| formula | space group | case | expt. | method | remark | result |
|---|---|---|---|---|---|---|
| rhombohedral Cr2Se3 | R-3 | -3% biaxial strain in the (0001) plane, other dimensions held | unstrained Cr2Se3 (R-3): ordered moment 2.6 μB (for Cr, 6.5 K, quoted from the magnetic structure study of Adachi et al.) | r2SCAN meta-GGA | - | density of states within about 0.2 eV of the Fermi energy 0.077 states/eV per atom; spin polarization around the Fermi energy 95.00 %; largest local spin magnetic moment μ_spin 3.126 Bohr magnetons |
| MnIrNiAl | Pmmm | - | - | r2SCAN meta-GGA | doubtful: it relaxed to a cell whose proportions differ from the given one's by over 8% | density of states within about 0.2 eV of the Fermi energy 0.307 states/eV per atom; average Fermi velocity 5.089 10⁵ m/s; spin polarization around the Fermi energy 25.82 %; Voigt–Reuss–Hill shear modulus 96.83 GPa; E_VRH 249.8 GPa; largest local spin magnetic moment μ_spin 3.801 Bohr magnetons |
| CaMgMo₂N₆ | P1 | - | - | r2SCAN meta-GGA | - | a-axis lattice constant 3.569 Å; unit-cell edge length b 5.537 Å; lattice parameter c 7.410 Å; D_calc 4.040 g/cm³; average nearest-neighbor distance 1.821 Å; shortest bond length from Ca to its first coordination sphere 2.391 Å |
| In₂Al₃P₅ | R3m | - | - | PET-OMat-S (machine-learned potential) | - | elastic constant C44 34.13 GPa; Poisson's ratio from the Hill-averaged bulk and shear moduli 0.273; Vickers hardness H_V from an empirical formula 5.829 GPa; polycrystalline P-wave velocity 6.055 km/s; aggregate shear-wave velocity V_S 3.386 km/s; Debye temperature from elastic constants 394.8 K |